DFT results

formula; symmetry; system; functional; remark; result; lab value
1T-platinum ditelluride; -; (10-10) face, film thickness 14.0 Å; DFT-PBEsol; -; surface energy 0.71 J/m²; -
SnSrO2; P21/m; (0 1 0) face, film thickness 4.4 Å; DFT-PBEsol; -; calculated band gap E_g 2.11 eV; -
ReSi (rhenium monosilicide); P213; (0 0 1) face, film thickness 7.1 Å; DFT-PBEsol; -; "mean nearest-neighbour distance 2.438 angstrom; film thickness measured between the outermost atomic centers 5.745 angstrom; min. internuclear distance 2.403 angstrom"; -
2H-aluminium phosphide; -; (11-20) face, film thickness 9.7 Å; DFT-PBEsol; -; surface energy 0.91 J/m²; -
PtTaSe4; P-3m1; neutral Pt_i, 24-site supercell; r2SCAN+rVV10; -; near-Fermi-level density of states (DOS, window half-width ≈ 0.4 eV) 0.388 states/eV per atom; -
rock-salt MgSe; Fm-3m; (110) surface, 3.9 Å film; DFT-PBEsol; doubtful: it includes the strain energy of another functional's geometry; surface energy 0.72 J/m²; -
MgZnTe2; P3m1; -; PET-OMat-S (machine-learned potential); -; V/N 32.1 Å³ per atom; -
Co2P; Pnma; (001) surface, 9.8 Å film; DFT-PBEsol; -; "mean nearest-neighbour distance 2.167 angstrom; film thickness measured between the outermost atomic centers 8.297 angstrom; min. internuclear distance 2.121 angstrom"; -
TaSiC2; P63mc; neutral Si_i, 32-atom simulation cell, with respect to the elemental phases; DFT-PBEsol; -; defect formation enthalpy ΔH_f 2.11 eV; -
In5AlAs4Sb2; C222; -; DFT-PBEsol; -; "mass density 5.412 g/cm^3; mean nearest-neighbour distance 2.611 angstrom; cell length a 6.166 angstrom; b 18.46 angstrom; c 6.171 angstrom; mean In–neighbor distance (4 nearest neighbors) 2.706 angstrom"; -
NbTiSr2O6; P4/mmm; -; MACE-MPA-0 (machine-learned potential); -; V/N 13.0 Å³ per atom; -
1T-SnSe2; P-3m1; sheet, 4 layers; HSE03; -; CBM depth below vacuum 5.23 eV; SnSe2 (P-3m1): electron affinity = 5.18 eV (n-type)
GaTe (gallium(II) telluride); -; neutral Te_Ga in a sheet, 36-site supercell; DFT-r2SCAN; doubtful; electron work function 4.95 eV; -
MoNbS3Se; Cm; 2D sheet, 1-layer-thick film; DFT (LDA); -; near-Fermi-level density of states (DOS, window half-width ≈ 0.2 eV) 0.494 states/eV per atom; -
2H graphite (carbon); -; 2D sheet, 3-layer-thick film; DFT-PBE; -; electron work function 4.30 eV; C (P63/mmc): work function = 4.8 eV (film, 7 layers, Kelvin probe force microscopy in ultra-high vacuum)
BC8 germanium; -; (1 1 0) face, H-terminated 7.4 Å slab; DFT-PBE; -; valence band maximum below the vacuum level 4.50 eV; -
Li3TlTe2Se; P4/mmm; -; revPBE; -; V/N 30.6 Å³ per atom; -
MoPAs; Cmc21; (010) surface, 17.3 Å film; DFT-PBE; -; surface energy 0.95 J/m²; -
ordered HfSe0.25S1.75; -; 2D sheet; HSEsol; doubtful: it includes the strain energy of another functional's geometry; mixing energy relative to isostructural HfSe2 and HfS2 sheets 0.293 meV per atom; -
GaIn2N3; Cmc21; -; DFT (LDA); -; V/N 13.8 Å³ per atom; -
In2SeS; P63mc; sheet, 3 layers; HSE06@PBE; -; calculated smallest valence-to-conduction band gap at the same k-point 1.583 eV; -
CdO (cadmium(II) oxide); F-43m; (1 1 0) face, film thickness 10.6 Å; DFT-r2SCAN; doubtful: it includes the strain energy of another functional's geometry; surface energy 0.96 J/m²; CdO (Fm-3m): mean surface energy = 0.5 J/m² (rough surface enthalpy from heat of dissolution of powder, heat of solution calorimetry)
Ga2S2Te; I41md; -; HSE06@PBE; -; "calculated largest spacing between adjacent energy levels near the Fermi level 2.845 eV; calculated HOMO-LUMO gap 2.845 eV"; -
NbTaO5; P-1; -; DFT-PBEsol; -; V/N 12.0 Å³ per atom; -